When Co2P (space group Pnma) is calculated with DFT (r2SCAN), the mean atomic volume is 10.6 Å3/atom. As measured, it has a volume of 10.92 Å³/atom (diffraction). When trigonal HfS3Zn (space group P3m1, No. 156) is calculated with r2SCAN+rVV10, the ρ_calc is 5.22 g cm⁻³, the energy relative to competing phases is 121 meV atom⁻¹ and the E_coh is 4.87 eV per atom. When trigonal Au3CsSe2 (space group P-3m1, No. 164) is calculated with HSEsol, the mean atomic volume is 30.7 Å3/atom. In the lab, it shows a volume of 29.64 Å³/atom (diffraction). When trigonal HgLi2Sc2Te5 (space group P3m1, No. 156) is calculated with r2SCAN+rVV10, the net spin moment is 0.00 Bohr magnetons per atom. We ran DFT (r2SCAN) on tetragonal Lu12Ni2SiSn2 (space group I4/mmm, No. 139) (NM calculation) and found that its formation energy per atom is -0.42 eV per atom. When trigonal Ca3Mg3Sb4 (space group P3m1, No. 156) is calculated with DFT (r2SCAN), the mean atomic volume is 30.0 Å3/atom. When Pd2F5 (space group C2221) is calculated with a study of an altermagnet's splitting in HSE06 (with r2SCAN's k-mesh correction), the HSE06-calculated average altermagnetic (AM) splitting of opposite-spin bands is 0.050 eV. We ran DFT (r2SCAN) on orthorhombic Al2LaTh (space group Amm2, No. 38) (NM calculation) and found that its formation energy per atom is -0.35 eV per atom. We ran r2SCAN+rVV10 on monoclinic Ca2ClO3Ru (space group Pc, No. 7) and found that its net spin moment is 0.00 Bohr magnetons per atom. We ran DFT (r2SCAN) on monoclinic NaP2ScSe6 (space group P2/c, No. 13) and found that its net spin moment is 0.00 Bohr magnetons per atom. We ran DFT (r2SCAN) on Re9Cu3Al8 (space group I4/mmm) and found that its mean atomic volume is 13.9 Å3/atom. When tetragonal Cl2O5Rh2Sr3 (space group I4/mmm, No. 139) is calculated with DFT (r2SCAN), the elastic shear modulus is 31 GPa and the E is 82 GPa. When trigonal B2FKO3 (space group P321, No. 150) is calculated with DFT (r2SCAN), the net spin moment is 0.00 Bohr magnetons per atom. We ran DFT (r2SCAN) on triclinic AgN2O4Tl (space group P1, No. 1) and found that its formation energy per atom is -0.27 eV per atom. When trigonal As2PbSn (space group P3m1, No. 156) is calculated with DFT (r2SCAN), the ρ_calc is 6.57 g cm⁻³, the energy relative to competing phases is 82 meV atom⁻¹, the E_coh is 2.95 eV per atom and the DOS at the Fermi level is 0.12 per eV per atom. When tetragonal H4O20Si9 (space group I-4, No. 82) is calculated with DD-r2SCANH, the theoretical band gap E_g is 10.78 eV. When Lu2O2IBr (space group P2/m) is calculated with HSEsol, the theoretical band gap E_g is 3.48 eV. We ran r2SCAN+rVV10 on CdP8Te (space group Pc) and found that its mean atomic volume is 23.8 Å3/atom. When cubic Ni6Si2Ta3 (space group Im-3m, No. 229) is calculated with DFT (r2SCAN), the formation energy per atom is -0.48 eV per atom. When rhombohedral Cl6Cu2Pt (space group R-3, No. 148) is calculated with HSE06 with spin-orbit coupling, the offset of the lowest direct bandgap above the fundamental bandgap (HSE06 hybrid functional with spin–orbit interaction) is 0.18 eV and the HSE06 energy gap without minus with spin-orbit interaction is 0.02 eV. We ran DFT-PBE on tetragonal lithium metaborate (LiBO2) (space group P41212, No. 92) and found that its ρ_calc is 2.77 g cm⁻³, its energy relative to competing phases is 25 meV atom⁻¹ and its E_coh is 5.89 eV per atom. Experimentally, LiBO2 (P21/c) has a density of 2.18 g/cm³. When rhombohedral Gd2O5U (space group R-3m, No. 166) is calculated with DFT (r2SCAN), the net spin moment is 1.50 Bohr magnetons per atom. When rhombohedral F6MnPt (space group R-3, No. 148) is calculated with r2SCAN+U+rVV10, the formation energy per atom is -2.11 eV per atom. We ran r2SCAN+rVV10 on CsMn(OH)4 (space group P-1) and found that its ρ_calc is 3.77 g cm⁻³ and its E_coh is 3.94 eV per atom. We ran DFT-PBE on tetragonal Al2Be2Fe (space group I4/mmm, No. 139) and found that its ρ_calc is 3.57 g cm⁻³, its energy relative to competing phases is 386 meV atom⁻¹, its E_coh is 3.73 eV per atom and its DOS at the Fermi level is 0.40 per eV per atom. We ran r2SCAN+rVV10 on TlPrHgTe3 (space group Cmcm) and found that its mean atomic volume is 33.7 Å3/atom. We ran r2SCAN+U on TiO (space group P-62m) and found that its transport spin polarization for the optimal current direction is 0.0 %, its maximum altermagnetic splitting ΔE_max is 0.00 eV and its avg. altermagnetic splitting ΔE_avg is 0.000 eV. We ran DFT-PBE on monoclinic Te4Ti3 (space group C2/m, No. 12) and found that its mean atomic volume is 24.2 Å3/atom. We ran DFT (r2SCAN) on tetragonal Fe4SnV3 (space group I4/mmm, No. 139) and found that its ρ_calc is 7.63 g cm⁻³, its energy relative to competing phases is 133 meV atom⁻¹, its E_coh is 4.49 eV per atom and its DOS at the Fermi level is 0.83 per eV per atom. We ran r2SCAN+U fit to orders, Monte Carlo on FeSbO4 (space group Pnc2) (transition: Néel) and found that its Néel temperature from energy mapping is 174 K. When orthorhombic Co2K3Ni4Te6 (space group Immm, No. 71) is calculated with DFT (r2SCAN), the formation energy per atom is -0.43 eV per atom. When monoclinic Au5Ho2 (space group P21/m, No. 11) is calculated with DFT-PBE, the ρ_calc is 15.32 g cm⁻³, the energy relative to competing phases is 20 meV atom⁻¹ and the DOS at the Fermi level is 0.29 per eV per atom.